DFT results

Crystal  Space group  Method  Average volume per atom [A^3/atom]  lab value
Sr3C4Te  Immm  r2SCAN  24  -
ZnHgAs<sub>4</sub>  Pc  r2SCAN+rVV10  25  -
Ti<sub>2</sub>NiTe<sub>5</sub>  Pm  r2SCAN+rVV10  26  -
Mn<sub>2</sub>Sr<sub>4</sub>NCl<sub>9</sub>  P-42<sub>1</sub>m  r2SCAN+U+rVV10  25  -
ScPd2Pb  Fm-3m  r2SCAN  18  -
Ir<sub>3</sub>WSi<sub>4</sub>  P2<sub>1</sub>/m  r2SCAN  14  -
CrMn<sub>2</sub>SbS<sub>6</sub>  C2/m  r2SCAN+U+rVV10  20  -
Mg3N2  R-3m  r2SCAN  14  -
K₂ZnTe₂  Ibam, No. 72  r2SCAN+rVV10  35  -
strontium peroxide  P4<sub>3</sub>32  r2SCAN  24  SrO2 (I4/mmm): volume = 13.76 Å³/atom (diffraction)
NaAgCuAuS2  Cc  HSE06  21  -
AlHfC  P4/nmm  r2SCAN  14  -
GaTiAsO6  P21/c  r2SCAN+rVV10  10  -
ZnSn2SiO5  P-1  r2SCAN+rVV10  16  -
CaLa3Mg5  P-6m2  r2SCAN  30  -
V<sub>2</sub>Cr<sub>2</sub>CdAgSe<sub>8</sub>  Imm2  r2SCAN+rVV10  22  -
ScBO3  P-1  r2SCAN  9  ScBO3 (R-3c): volume = 9.93 Å³/atom (diffraction)
TiHf<sub>2</sub>N<sub>4</sub>  Pnma  r2SCAN  11  -
NiMn<sub>5</sub>Hf<sub>4</sub>Si<sub>2</sub>  Amm2  r2SCAN  15  -
Fe<sub>2</sub>GeO<sub>5</sub>  Pbam  r2SCAN+U  12  -
Ag2HfO3  P31m  r2SCAN  15  -
Ag2Zn2SiO5  C2  r2SCAN  13  -
Ge<sub>2</sub>C  C2/m  r2SCAN  19  -
InCuCo<sub>2</sub>MnSi  P4mm  r2SCAN  14  -